DFT results

## GaCo$_{2}$Ge (Fm$\bar{3}$m, cubic)
BEEF-vdW results
bulk modulus: 159 GPa

## Ni$_{4}$La$_{2}$P$_{3}$ (I$\bar{4}$m2, tetragonal)
DFT (r2SCAN) results
bulk modulus: 134 GPa

## SrCuGe (P63/mmc)
HSEsol results
bulk modulus: 58 GPa

## Lu$_{2}$CCl$_{2}$ (P$\bar{3}$m1, trigonal), constrained to the Sc$_{2}$CCl$_{2}$ lattice
rVV10 results
bulk modulus: 91 GPa

## PtCoMnTi (Pmmm, orthorhombic)
DFT (PBEsol) results
bulk modulus: 111 GPa

## Pd$_{3}$Lu (Pm$\bar{3}$m, cubic)
DFT (r2SCAN) results
bulk modulus: 149 GPa

## FeNaRb$_{2}$Br$_{6}$ (Fm$\bar{3}$m, cubic)
DFT (PBEsol) results
remark: not the ground state
bulk modulus: 20 GPa

## K2ZnSe2 (Ibam)
DFT (r2SCAN) results
bulk modulus: 24 GPa

## TaRuPd4 (F-43m), on the lattice of TaRuNi4
DFT (PBEsol) results
bulk modulus: 690 GPa

## Ni3Ge4 (R-3m)
SevenNet-l3i5 (machine-learned potential) results
bulk modulus: 129 GPa

## HgCd$_{2}$S$_{2}$Te (I$\bar{4}$m2, tetragonal)
PET-OMat-S (machine-learned potential) results
bulk modulus: 45 GPa

## MoV$_{3}$Nb$_{2}$ (R$\bar{3}$m, rhombohedral)
SevenNet-0 (machine-learned potential) results
bulk modulus: 196 GPa

## Ti$_{5}$C$_{3}$P$_{2}$ (R$\bar{3}$m, rhombohedral)
PET-OMAD-S (machine-learned potential) results
bulk modulus: 195 GPa

## Li$_{2}$CsI$_{3}$ (P$\bar{4}$m2, tetragonal)
hybrid DFT (HSE06) results
bulk modulus: 13 GPa

## BiSbSe2Te (R-3m)
PET-OMat-S+D3(BJ) (machine-learned potential) results
bulk modulus: 38 GPa
measured: BiSbSe2Te (alloy, R-3m): bulk modulus 46.5 GPa (high-pressure X-ray diffraction)

## Pt2Al (P63/mmc)
PET-OMat-S (machine-learned potential) results
bulk modulus: 199 GPa

## cubic PbCsCl$_{3}$
DFT (r2SCAN) results
bulk modulus: 25 GPa
measured: bulk modulus 20.5 GPa (cubic perovskite, single crystal, 323 K, adiabatic, Hill average from single-crystal elastic constants, ultrasonic pulse)

## InLi$_{7}$ (P$\bar{1}$, triclinic)
DFT (LDA) results
bulk modulus: 23 GPa

## Ga4As3Sb (P-4m2), on the lattice of In4As3Sb
PET-OMAD-S (machine-learned potential) results
bulk modulus: 18 GPa

## chalcopyrite InAgTe$_{2}$
DFT (PBEsol) results
bulk modulus: 44 GPa
measured: bulk modulus 34.01 GPa (powder)

## HfSeHBr (R3m, rhombohedral)
rev-vdW-DF2 results
bulk modulus: 43 GPa

## CuAgRh$_{4}$ (Amm2, orthorhombic), constrained to the Co$_{4}$AgCu lattice
DFT (PBEsol) results
bulk modulus: 499 GPa

## PtNiW$_{2}$ (Pmmm, orthorhombic)
DFT (r2SCAN) results
bulk modulus: 297 GPa

## Cr$_{2}$Cu$_{2}$Ba$_{2}$TeS$_{5}$ (Pm, monoclinic)
DFT (r2SCAN) results
bulk modulus: 58 GPa